Calculated properties

When orthorhombic Ca₂La₂Zn (Cmcm, #63) is calculated with BLYP, the D(E) averaged from about 0.4 eV below to about 0.4 eV above EF is 1.254 states/eV per atom.
When orthorhombic TiTaMoAl (Cmm2, #35) is calculated with optB88-vdW, the D(E) averaged from about 0.4 eV below to about 0.4 eV above EF is 0.565 states/eV per atom.
When Ru2CuAl9 (P-3m1) is calculated with DFT-HSE06, the D(E) averaged from about 0.4 eV below to about 0.4 eV above EF is 0.261 states/eV per atom, the arithmetic mean of the Voigt and Reuss shear moduli is 69.23 GPa, the VRH Young's modulus is 178.2 GPa, the elastic stiffness constant C11 is 250.3 GPa, the elastic stiffness constant C12 is 99.55 GPa and the elastic stiffness constant C13 is 86.14 GPa.
We ran r²SCAN+SOC on W2ZnO4 (Fd-3m) (-2.25% biaxial strain in the (111) plane) and found that its D(E) averaged from about 0.4 eV below to about 0.4 eV above EF is 0.405 states/eV per atom.
When monoclinic La₂YFe₂RuSi₆ (C2/m, #12) is calculated with DFT-HSE06, the D(E) averaged from about 0.4 eV below to about 0.4 eV above EF is 0.527 states/eV per atom, the frequency of the highest optical mode at Γ in the computed cell is 427.6 cm⁻¹ and the ΔE_mix vs. C2/m La₂YFe₃Si₆ and C2/m La₂YRu₃Si₆ is 1.834 meV/atom.
When monoclinic cupric selenite (CuSeO₃) (P2₁/m, #11) (at the lattice parameters of AgSeO₃) is calculated with DFT-PBEsol, the D(E) averaged from about 0.4 eV below to about 0.4 eV above EF is 0.450 states/eV per atom, the spin polarization around the Fermi energy is -26.68 % and the highest spin magnetic moment among all atomic sites is 0.379 μ_B. Experimentally, unstrained CuSeO3 (monoclinic, P21/c) has an ordered moment of 0.46 μB (for Cu, 1.5 K, neutron diffraction).
We ran DFT-PBEsol on Cr3Si-type Nb₃Si and found that its D(E) averaged from about 0.4 eV below to about 0.4 eV above EF is 1.083 states/eV per atom.
We ran HSEsol on tetragonal ZnZrRh (P4/nmm, #129) and found that its D(E) averaged from about 0.4 eV below to about 0.4 eV above EF is 0.424 states/eV per atom.